Simulation summary

1. cubic Tm3Al5O12 in Ia-3d: DFT-HSE06 (remark: 4f levels left out) calculated minimum vertical gap between the valence and conduction bands 6.58 eV
2. YGeTe3 in P21/c: DFT-r2SCAN calculated band gap Eg 1.2 eV
3. triclinic Na2Mo2S3 in P-1, neutral S vacancy defect: DFT-r2SCAN change in total supercell magnetisation on introducing a vacancy 0.00 μ_B
4. rhombohedral Ta9C2N7 in R-3m, (01-12) face: DFT-r2SCAN work function 4.6 eV
5. monoclinic As2O5 in C2/c: r2SCAN+rVV10 mean atomic volume 11 Å³/atom; vs experimental value: As2O5 (P212121): volume 12.07 Å³/atom (diffraction)
6. tetragonal TiTaW3Cd in P4/nmm: DFT-PBEsol mean atomic volume 17 Å³/atom
7. cubic Ir2VAl in Fm-3m: DFT-r2SCAN magnetic moment 0.0 Bohr magnetons per atom
8. Ti3Al7 in C2/m, (001) surface: PET-MAD machine learning force field (MLFF) energy of nondissociative N2 adsorption at MLFF-relaxed geometries -0.65 eV
9. monoclinic Ag2In2SeS3 in C2: G0W0 from r2SCAN (with r2SCAN's spin-orbit coupling added) calculated difference between the direct and fundamental band gaps (G0W0+SOC) 0.00 eV
10. orthorhombic LaNd2TaO7 in Cmcm: DFT-HSE06 D_calc 7.48 g/cc, decomposition energy (negative if stable) -5 meV/atom
11. NaSnP in P63mc: DFT-r2SCAN shear modulus μ 22 GPa, E 53 GPa
12. rhombohedral Er3PdCu in R3, (01-15) face: DFT-r2SCAN surface energy γ 1.2 J m⁻²